Cu2FeSnS4 [I-42m], +4.5% uniaxial strain along [110]; PET-OMat-S (machine-learned potential); volume: 20 Å³ per atom; vs lab value: unstrained Cu2FeSnS4 (I-42m): volume 19.91 Å³/atom (diffraction)
BaZn2 [Imma]; DFT (PBE); volume: 29 Å³ per atom
WMoS2Te2 [P-6m2], -4.5% uniaxial strain along [1-100]; DFT-LDA; volume: 20 Å³ per atom
HfTiO4 [I41/amd, tetragonal]; DFT-LDA; volume: 10 Å³ per atom
ZrSi3C2Ge2 [R3m, rhombohedral]; DFT (PBEsol); volume: 15 Å³ per atom
FeCo2 [P-6m2, hexagonal]; SevenNet-0 (machine-learned potential); volume: 11 Å³ per atom
LiLa4CuO8 [Cmmm, orthorhombic], uniaxial strain ∥ [100]: +1.6%; PET-MAD-S 1.6 (machine-learned potential); volume: 13 Å³ per atom; vs lab value: unstrained LiLa4CuO8 (Cmmm): volume 12.96 Å³/atom (diffraction)
HfZr3CN3 [P3m1, trigonal]; SevenNet-0 (machine-learned potential); volume: 12 Å³ per atom
spinel MgGa2O4 [Fd-3m, cubic]; DFT (PBEsol); volume: 10 Å³ per atom
WMoTe4 [P-3m1, trigonal]; rVV10; volume: 27 Å³ per atom
Hf3TiN2 [Amm2, orthorhombic]; DFT (PBE); volume: 15 Å³ per atom
cubic BaSnO3 [Pm-3m], -0.5% uniaxial strain along [111]; DFT (PBEsol); volume: 14 Å³ per atom; vs lab value: unstrained BaSnO3 (Pm-3m): volume 13.87 Å³/atom (diffraction)
scheelite-type SrWO4; DFT (PBEsol); volume: 14 Å³ per atom
rocksalt GaN [Fm-3m, cubic], ε_biax = -3% in the (001) plane; SevenNet-0+D3(BJ) (machine-learned potential); volume: 9 Å³ per atom; vs lab value: unstrained GaN (P63mc): volume 11.52 Å³/atom (diffraction)
Sc3CdB [Pm-3m, cubic], pressure: 6 GPa; DFT (PBEsol); volume: 19 Å³ per atom
MnP-type NiSi, ε_biax = -2% in the (001) plane; DFT (PBE); volume: 12 Å³ per atom; vs lab value: unstrained NiSi (Pnma): volume 12.10 Å³/atom (diffraction)
δ-TiH2 [Fm-3m, cubic]; DFT-LDA; volume: 7 Å³ per atom; vs lab value: volume 7.25 Å³/atom (diffraction)
rock-salt ZnO [Fm-3m], +4.5% biaxial strain in the (001) plane; PBE+D3(BJ); volume: 10 Å³ per atom; vs lab value: unstrained ZnO (P63mc): volume 11.90 Å³/atom (293 K, diffraction)
delta-MoN [P63mc, hexagonal], ε_biax = -0.5% in the (0001) plane; DFT (PBE); volume: 10 Å³ per atom; vs lab value: unstrained MoN (P63mc): volume 10.01 Å³/atom (diffraction)
Tl2BiSbSe4 [C2/m, monoclinic], ε_biax = -1% in the (010) plane; DFT (PBEsol); volume: 28 Å³ per atom
Ca3MnO4 [Pm-3m, cubic]; DFT (PBEsol); volume: 13 Å³ per atom
La2Ti2O7 [Cmc21], -3.6% uniaxial strain along [010]; DFT (PBEsol); volume: 12 Å³ per atom; vs lab value: unstrained La2Ti2O7 (P21): volume 12.65 Å³/atom (diffraction)
Fe2PtPd [Pmmm]; SevenNet-l3i5 (machine-learned potential) (remark: doubtful: it relaxed to a cell whose proportions differ from the given one's by over 8%); volume: 14 Å³ per atom
SnReS4 [P2/m], at 6 GPa; r2SCAN+rVV10; volume: 18 Å³ per atom
Sn4SSe2Te [Pmmm, orthorhombic]; r2SCAN meta-GGA; volume: 28 Å³ per atom
AlCoNi [P3m1, trigonal]; DFT (PBE); volume: 12 Å³ per atom
Bi2Se3 [Pnma, orthorhombic], pressure: 3 GPa; GFN1-xTB (tight binding); volume: 24 Å³ per atom; vs lab value: Bi2Se3 (Pnma) at ambient pressure: volume 28.11 Å³/atom (diffraction)
In4Ga2NAs5 [C2, monoclinic]; DFT (PBEsol); volume: 24 Å³ per atom
SiSn [R-3m]; GFN1-xTB (tight binding); volume: 27 Å³ per atom
HfZrTi2O8 [Cm, monoclinic], uniaxial strain ∥ [010]: -2%; PET-OMAD-S (machine-learned potential); volume: 13 Å³ per atom
Mg2SiGeO6 [Cm, monoclinic]; rigid-ion Morse (force field); volume: 10 Å³ per atom
wurtzite GaP; SCAN; volume: 20 Å³ per atom; vs lab value: GaP (F-43m): volume 20.24 Å³/atom (diffraction)